trigonal Na₂K₃RbAs₂ [P3m1], point defect Va(Rb)⁰, 32-atom cell | r2SCAN+D4 | net spin magnetization integrated over the cell 0.999 μB | maximum atom-resolved spin moment 0.111 μB
BaIrPtO6 [P312], (11-20) surface, 10.6 Å film | HSE06 | EA 4.93 eV
Cd3Zn2SeTe4 [Imm2], (010) surface, 4.4 Å film | r²SCAN | surface energy γ 0.25 J/m^2
(010) orthorhombic WLa₂O₆ surface [Pmn2₁], 8.8 Å film | HSE06 | calculated energy gap 4.63 eV
rhombohedral PtRu [R3̄m] | PBEsol | cell volume per atom 14.2 Å³/atom
(001) orthorhombic AgMo₆ surface [Fmmm], 15.8 Å film | r2SCAN+SOC (remark: doubtful: it includes the strain energy of another functional's geometry) | surface energy γ 3.17 J/m^2
HfTiCu [P4/nmm], (110) surface, 6.5 Å film | r²SCAN | work function 4.00 eV
hexagonal CaSrNI [P6̄m2], point defect Va(Sr)⁰, 32-atom cell, from the pure elements | vdW-DF-cx (remark: doubtful: it includes the strain energy of another functional's geometry) | E_form 5.19 eV
hexagonal Sn₃Pd₃Mg₂ [P6₃/mcm] | PBEsol | ΔEf -0.51 eV/atom
(100) tetragonal Co₄CaAs₂ surface [P4₂/mnm], 14.4 Å film | HSE06 (remark: doubtful: the cells may be in different spin or electronic states, so their differences needn't come from the stated change) | net magnetization 1.06 μB per atom
monoclinic CdNa₂SiSe₂S₂ [C2] | TASK | electron effective mass m* 0.94 m₀
rhombohedral CaRbCl₃ [R3c], point defect Va(Ca)⁰, 40-atom cell | optB88-vdW | net spin magnetization integrated over the cell 1.994 μB | maximum atom-resolved spin moment 0.236 μB
Ba2Pd4AuSb3 [P-4m2], neutral Pd vacancy (site 1 of 3), 30-atom cell | r²SCAN | density of states within about 0.4 eV of the Fermi energy 0.500 states/eV per atom
scheelite-type CaMoO4 [I41/a], In substituting for Ca, 1 in 4 | HSE06 | calculated largest energy gap near the Fermi level 3.852 eV | calculated energy gap between occupied and unoccupied states 0.000 eV [measured: undoped CaMoO4 (tetragonal scheelite, I41/a): band gap 3.79 eV (powder, UV-vis diffuse reflectance)]
AlCrTaC, (101̄0) thin film, about 8 Å thick (on the ordered crystal's own axes) | PBEsol | lattice constant a 2.970 Å | unit-cell parameter b 13.13 Å | mean nearest-neighbour distance 2.154 Å | vertical height h between the lowest and highest atoms 6.651 Å
monoclinic Ba₂CN₂I₂ [C2/m], point defect C(I)⁰, 28-atom cell | HSE06 | calculated largest energy gap near the Fermi level 3.480 eV | calculated energy gap between occupied and unoccupied states 3.480 eV | net spin magnetization integrated over the cell 3 μB | maximum atom-resolved spin moment 2.396 μB